{"formula": "cubic Ti (titanium)", "sg": "Im-3m", "xc": "PBE", "electronic density of states near the Fermi level (within about 0.2 eV) [states/eV per atom]": 2.313, "average Fermi velocity [10⁵ m/s]": 2.939}
{"formula": "rhombohedral ZrNbO4", "sg": "R-3m", "case": "-1.5% [11-20] uniaxial strain", "xc": "PBEsol", "cell volume per atom [Å³ per atom]": 10.4}
{"formula": "MnFe3", "sg": "R-3m", "xc": "PET-OMat-S (machine-learned potential)", "remark": "without LO-TO splitting", "highest-frequency Γ mode without LO–TO splitting [cm-1]": 323}
{"formula": "LiV2O4", "sg": "P21/m", "xc": "vdW-DF", "electronic density of states near the Fermi level (within about 0.4 eV) [states/eV per atom]": 0.540, "spin polarisation near the Fermi level [%]": 98.62, "largest single-site spin moment (m_max) [μB]": 1.439}
{"formula": "monoclinic ZrPtNi2Si4", "sg": "Pm", "xc": "MACE-MPA-0 (machine-learned potential)", "shear modulus (VRH average) [GPa]": 40.73, "modulus of elasticity (Hill average) [GPa]": 111.4, "Poisson's ratio (Voigt–Reuss–Hill average)": 0.368, "polycrystalline longitudinal sound velocity [km/s]": 5.183, "isotropic aggregate VS [km/s]": 2.368, "Debye temperature ΘD from the average sound velocity [K]": 324.0}
{"formula": "orthorhombic MnFePtPd", "sg": "Pmmm", "case": "at the lattice parameters of MnFePtNi", "xc": "PBE", "magnetic moment [μB per atom]": 1.68}
{"formula": "monoclinic VPtS2Se2", "sg": "P2/m", "xc": "PBE+D3(BJ)", "electronic density of states near the Fermi level (within about 0.2 eV) [states/eV per atom]": 0.480, "spin polarisation near the Fermi level [%]": 63.94, "largest single-site spin moment (m_max) [μB]": 1.223}
{"formula": "buetschliite (K2CaC2O6)", "case": "-1% isotropic strain within the (10-10) plane", "xc": "PBEsol", "unit-cell parameter a [Å]": 5.388, "c lattice constant [Å]": 17.82, "theoretical density [g/cm^3]": 2.672, "⟨dNN⟩ [Å]": 1.658, "minimum first-shell distance around K [Å]": 2.791, "maximum first-shell K–neighbour separation r_max [Å]": 2.968, "expt.": "unstrained K2CaC2O6 (R-3m): a = 5.38, c = 18.12 Å (X-ray diffraction); unstrained K2CaC2O6 (buetschliite, R-3m): density 2.61 g/cm³"}
{"formula": "rhombohedral Al2SeS", "sg": "R3m", "case": "+2.4% isotropic strain within the (0001) plane", "xc": "PBE+D3(BJ)", "electron band mass [m₀]": 0.47}
{"formula": "rhombohedral NaLiPNbS6", "sg": "R3", "xc": "GW (G₀W₀@PBE)", "calculated lowest direct band-gap energy E_dir [eV]": 2.066}
{"formula": "pyrite-type palladium diantimonide", "xc": "r2SCAN", "minimum optical phonon frequency ω_min at the Γ point (imaginary modes negative) [cm-1]": 67.01}
{"formula": "tetragonal BaMnPAs", "sg": "I4/mmm", "case": "-1.6% isotropic strain within the (110) plane", "xc": "PBEsol", "perpendicular strain ε⊥ along the (110) normal [%]": 0.834}
{"formula": "cubic V3In2N", "sg": "P4132", "xc": "revPBE", "remark": "doubtful: it includes the strain energy of another functional's geometry", "formation energy per atom [eV per atom]": -0.02}
{"formula": "perovskite barium zirconium sulfide", "sg": "Pnma", "case": "+3% (100) biaxial strain, out-of-plane dimension fixed", "xc": "PBEsol", "remark": "doubtful", "static k value": 44.4, "expt.": "unstrained BaZrS3 (distorted perovskite (GdFeO3 type), Pnma): static permittivity 80 (single crystal, impedance spectroscopy)"}
{"formula": "cubic Laves phase yttrium dialuminide", "case": "under an applied pressure of 2 GPa", "xc": "LAK", "electronic density of states near the Fermi level (within about 0.2 eV) [states/eV per atom]": 0.515}
{"formula": "Ba2TiSnO6", "sg": "P4/mmm", "case": "-1.2% uniaxial strain along [001]", "xc": "SevenNet-0 (machine-learned potential)", "cell volume per atom [Å³ per atom]": 13.8}